Calculated properties

formula	symmetry	system	method	remark	result	experiment
Li7NbO6	R3	+1% biaxial strain in the (11-20) plane	DFT-LDA	doubtful: the differences between the cells may be largely numerical noise or rounding	mean electron mass 2.44 m_e	-
tetragonal Zr$_4$Ni$_4$LiAg	No. 128	-	PET-OMat-S (machine-learned potential)	-	energy of formation -0.34 eV/atom	-
α-PbO2	Pbcn	-1.6% uniaxial strain along [001]	r2SCAN meta-GGA	-	volume 13.7 Å³/atom	unstrained PbO2 (Pbcn): volume 13.49 Å³/atom (diffraction)
cubic SrCaFeGeO$_6$	No. 216	-	CHGNet 0.3.0 (machine-learned potential)	without LO-TO splitting	top optical phonon 741 cm-1	-
B4Al3NAs6	R3m	-	DFT (PBEsol)	-	volume 16.3 Å³/atom	-
orthorhombic BeHgCuS$_3$	No. 44	-	DFT (PBEsol)	-	volume 18.2 Å³/atom	-
orthorhombic TiPtSi$_2$	No. 47	ε = -3% along [010], all other strain components zero	DFT-LDA	-	density of states within about 0.2 eV of the Fermi level 0.539 states/eV per atom; mean Fermi velocity 4.765 10⁵ m/s	-
tetragonal silicon carbide (SiC)	No. 115	-	DFT (PBEsol)	-	volume 10.5 Å³/atom	SiC (R3m): volume 10.35 Å³/atom (diffraction)
orthorhombic In$_2$B$_2$NAs$_3$	No. 38	-	DFT (PBEsol)	-	volume 17.5 Å³/atom	-
tetragonal Ba$_2$UCuO$_6$	No. 87	-	PBEsol+SOC	-	largest spin moment on one atom 0.529 μB; largest orbital moment on one atom, in size 0.150 μB	-
rhombohedral ordered Ga$_{0.625}$Al$_{0.375}$As	No. 160	R3m atomic arrangement with 12% mixed pairs	SevenNet-l3i5 (machine-learned potential)	-	volume 23.7 Å³/atom	-
trigonal Hf$_6$C	No. 162	-	PET-OMAD-S (machine-learned potential)	without LO-TO splitting	top optical phonon 576 cm-1	-
hexagonal Sr$_3$Sb$_2$P	No. 189	sheared by +2.4% between the [1$\bar{1}$00] and [11$\bar{2}$0] axes	GAM	-	energy relative to the unstrained cell 1.129 meV/atom; shear stress 0.418 GPa	-
Hg3CdS4	Amm2	on the lattice of Hg3ZnS4	DFT (PBEsol)	-	mean distance to the nearest neighbour 2.486 Å; mean distance from the Cd site to its 4 nearest neighbours 2.479 Å	-
orthorhombic Ir$_3$Cu$_2$Zn$_3$	No. 71	-	SevenNet-l3i5 (machine-learned potential)	-	energy of formation -0.10 eV/atom	-
NaLi3O4	P-1	P-1 order with 44% unlike pairs	DFT (PBEsol)	-	lattice constant a 4.367 Å; lattice constant b 6.121 Å; lattice constant c 6.884 Å	-
Ba4Ga	I4/m	-	DFT (PBEsol)	-	bulk modulus 12 GPa	-
cubic Sc$_2$Ni$_6$B	No. 225	-	DFT-LDA	doubtful: the average over energy may be far from the value at the Fermi level itself, and can even change the other way	density of states within about 0.2 eV of the Fermi level 0.692 states/eV per atom	-
monoclinic CuP$_2$VS$_6$	No. 13	-	r2SCAN+D3(BJ)	not the ground state	net moment 0.20 μB/atom	-
tetragonal CoGa$_2$	No. 123	-	DFT (PBEsol)	-	density of states within about 0.2 eV of the Fermi level 0.547 states/eV per atom; mean Fermi velocity 5.340 10⁵ m/s	-
tetragonal La$_2$Ir$_4$GeSi$_3$	No. 115	-	N12	-	volume 17.3 Å³/atom	-
rhombohedral Au$_2$Cu$_3$	No. 166	-	SOGGA	-	density of states within about 0.2 eV of the Fermi level 0.304 states/eV per atom	-
tetragonal Sr$_2$CrTaO$_6$	No. 127	-	DFT (PBEsol)	not the ground state	net moment 0.29 μB/atom	-
trigonal ScPbIO$_6$	No. 149	-	HSE06 hybrid DFT	-	energy of formation -1.51 eV/atom	-
C4H5Cl3O3	P-1	at 6 GPa	r2SCAN+D3(BJ)-ATM+SOC	-	mean electron mass 2.07 m_e	-
tetragonal Cs$_2$RbNbOF$_5$	No. 107	biaxial ε$_∥$ = +2%, (100) plane	r2SCAN meta-GGA	-	density of states within about 0.2 eV of the Fermi level 0.554 states/eV per atom; energy relative to the unstrained cell 2.088 meV/atom; mean in-plane stress, positive in tension 0.956 GPa	-
tetragonal NiCo$_6$Al	No. 123	-	DFT (PBEsol)	-	lowest optical phonon at the zone centre (negative if imaginary) 143.8 cm⁻¹	-
Mg4SSe2Te	I-42m	-	r2SCAN meta-GGA	-	theoretical smallest direct gap 3.089 eV	-
CsRbPdGe2	P-6m2	-	OFR2	-	hole mass (harmonic mean over directions) 0.558 m_e	-
orthorhombic SbSe	No. 44	biaxial ε$_∥$ = -3%, (010) plane	rev-vdW-DF2	-	volume 27.6 Å³/atom	-
Ba2SH2	I4/mmm	-	HSE06 hybrid DFT	-	energy of formation -1.20 eV/atom	-
HgS	P63/mmc	-	r2SCAN meta-GGA	-	density of states within about 0.2 eV of the Fermi level 0.198 states/eV per atom; mean Fermi velocity 3.731 10⁵ m/s	-